At the rigid-ion Morse (force field) level, cobaltous oxide (I4̄m2, #119) (+2.4% shear strain between [110] and [001]) (remark: doubtful) shows an energy relative to the unstrained structure of 1.332 meV atom⁻¹ and a σ_shear of 1.481 GPa.

At the PET-OMAD-S (machine-learned potential) level, Cd5ZnTe6 (P3m1) (+2.25% biaxial strain in the (11-20) plane) shows an energy relative to the unstrained structure of 6.997 meV atom⁻¹ and an average in-plane stress (σxx + σyy)/2 (tensile > 0) of 1.479 GPa.

At the HSE06@PBE level, cubic lanthanum aluminium oxide (+1.6% uniaxial strain along [111], other dimensions held) shows a calculated band gap of 5.10 eV. When unstrained LaAlO3 (R-3c) is measured, the band gap is 5.6 eV (single crystal, optical measurement).

At the MACE-MPA-0 (machine-learned potential) level, Co₂NiPt₂CuAl₆ (Pmm2, #25) (+1.6% uniaxial strain along [001]) shows an energy relative to the unstrained structure of 1.048 meV atom⁻¹ and a σ (uniaxial, tension positive) of 1.711 GPa.

According to r2SCAN, MnVO4 (Pmn21) (+6.75% shear strain between [100] and [001]) has a total magnetic moment per atom of 0.67 μ_B/atom.

At the LDA level, YGaAl₂N₄ (P3m1, #156) shows a V/N of 12.2 Å³/atom.

According to GFN1-xTB (tight binding), PbGe₅C₂ (P3m1, #156) (at 4 GPa) has a V/N of 17.5 Å³/atom.

According to PBEsol+D3, BaB₂S₄ (Cc, #9) (+1.2% biaxial strain in the (100) plane) has a V/N of 20.4 Å³/atom. As measured, unstrained BaB2S4 (Cc) has a volume of 20.99 Å³/atom (diffraction).

At the HSEsol level, CuGaCr₂Se₆ (R3, #146) (+0.5% uniaxial strain along [0001]) shows a total magnetic moment per atom of 0.45 μ_B/atom.

According to PBEsol, Pd3AgCuIn (P3m1) has a unit cell dimension a of 4.408 Å, a unit-cell parameter c of 5.425 Å, a calculated density of 11.01 g/cm3 and an avg. NN distance rNN of 2.657 Å.

According to PBE, BaSrCrBiSe₆ (F4̄3m, #216) has an average DOS within approximately ±0.2 eV of the Fermi level of 0.881 states/eV per atom, a spin polarisation of the electronic states near the Fermi level of 45.74 % and a highest spin magnetic moment among all atomic sites of 2.577 μB.

At the SevenNet-0+D3(BJ) (machine-learned potential) level, ZnGa₂S₂Se₂ (Cmm2, #35) shows a V/N of 22.1 Å³/atom.

At the PBE level, TiCoNiAg (P4mm) shows a formation energy per atom of -0.14 eV/atom.

At the PBE level, PdNi₃GeSi₃ (Pm, #6) shows a unit cell dimension a of 5.367 Å, a b of 3.400 Å, a unit-cell parameter c of 5.850 Å, a calculated density of 6.836 g/cm3, an avg. NN distance rNN of 2.343 Å and a β angle of the conventional unit cell of 90.28 deg.

At the PET-OMat-S (machine-learned potential) level, LiCu₂ (P3̄m1, #164) shows a polycrystalline shear modulus in the Voigt-Reuss-Hill approximation of 28.27 GPa, an isotropic Young's modulus in the Voigt–Reuss–Hill (VRH) scheme of 76.33 GPa, a second-order elastic constant C11 of 150.3 GPa, a second-order elastic constant C12 of 72.41 GPa, a second-order elastic constant C13 of 42.10 GPa and a second-order elastic constant C33 of 152.0 GPa.

At the PET-MAD-S 1.6 (machine-learned potential) level, zirconium dialuminide (Fd3̄m, #227) shows a B0 of 111 GPa.

At the LDA (VWN) level, carbon (Fd3̄m, #227) (-2% biaxial strain in the (001) plane) shows an electron band mass of 0.40 m0. Experiment gives unstrained C (diamond, Fd-3m) an electron mass of 0.386 m_e (single crystal, conductivity, time-resolved cyclotron resonance).

According to SevenNet-l3i5 (machine-learned potential), Mg14SiBi (Amm2) has a formation energy per atom of 0.03 eV/atom.

According to LDA, cubic AlPt₃ (on the lattice of FePt3) has a frequency of the lowest Γ-point optical mode (negative values denote imaginary frequencies) of 110.4 1/cm.

According to PET-OMat-S+D3(BJ) (machine-learned potential), InGaN2 (P3m1) has a polycrystalline shear modulus in the Voigt-Reuss-Hill approximation of 76.64 GPa, an isotropic Young's modulus in the Voigt–Reuss–Hill (VRH) scheme of 195.1 GPa, a second-order elastic constant C11 of 247.2 GPa, a second-order elastic constant C12 of 92.16 GPa, a second-order elastic constant C13 of 78.68 GPa and a second-order elastic constant C33 of 298.7 GPa.

According to PBE+D3, LiBiO3 (R-3c) has a polycrystalline shear modulus in the Voigt-Reuss-Hill approximation of 53.93 GPa, an isotropic Young's modulus in the Voigt–Reuss–Hill (VRH) scheme of 137.1 GPa, a second-order elastic constant C11 of 180.8 GPa, a second-order elastic constant C12 of 71.29 GPa and a second-order elastic constant C13 of 66.73 GPa.

At the r2SCAN level, HfTi₃NbN₅ (I4mm, #107) shows a formation energy per atom of -1.81 eV/atom.

At the PBE level, Ga₂BAs₃ (P3m1, #156) shows a second-order elastic constant C44 of 45.45 GPa, a Poisson's ratio (Hill) of 0.227, a calculated Vickers hardness (empirical relation) of 7.384 GPa, a longitudinal acoustic velocity (polycrystalline average) of 5.216 km s⁻¹, a vt (polycrystal) of 3.101 km s⁻¹ and a Debye temperature from elastic constants of 374.1 K.

At the PBE level, Cs₂LiBiCl₆ (P4/mmm, #123) shows a frequency of the lowest Γ-point optical mode (negative values denote imaginary frequencies) of -42.88 1/cm.

At the PW91 level, W2B (I4/mcm) (-3% biaxial strain in the (001) plane) shows a calculated band gap of 0.00 eV. As measured, unstrained W2B (I4/mcm) has a band gap of 0 eV (a metal, no gap).

At the PBEsol level, a sheet of TiTe2 shows a frequency of the lowest Γ-point optical mode (negative values denote imaginary frequencies) of 98.81 1/cm.

According to vdW-DF-cx, spinel trihafnium tetranitride has a polycrystalline shear modulus in the Voigt-Reuss-Hill approximation of 96.48 GPa, an isotropic Young's modulus in the Voigt–Reuss–Hill (VRH) scheme of 254.6 GPa, a second-order elastic constant C11 of 333.9 GPa, a second-order elastic constant C12 of 185.6 GPa and a second-order elastic constant C44 of 115.1 GPa.

At the PBEsol level, hafnium(IV) oxide (P4₂/mnm, #136) (on the lattice of TiO2) shows a calculated minimum direct energy gap of 4.158 eV. When unstrained HfO2 (phase not stated) is measured, the smallest direct gap is 5.9 eV.

According to PBE, NbSiC₂ (P3m1, #156) (remark: doubtful: it includes the strain energy of another functional's geometry) has a formation energy per atom of 0.01 eV/atom.

At the rSCAN level, ordered Ta₀.₂₅Nb₀.₇₅C (P6̄m2, #187) (remark: doubtful) shows an average DOS within approximately ±0.2 eV of the Fermi level of 0.398 states/eV per atom.

At the TPSS level, Mg₂Lu (P6₃/mmc, #194) (remark: doubtful: it includes the strain energy of another functional's geometry) shows a formation energy per atom of -0.04 eV/atom.

According to r2SCAN+rVV10, GeGa₄Te₇ (P3̄m1, #164) has a calculated band gap of 0.00 eV.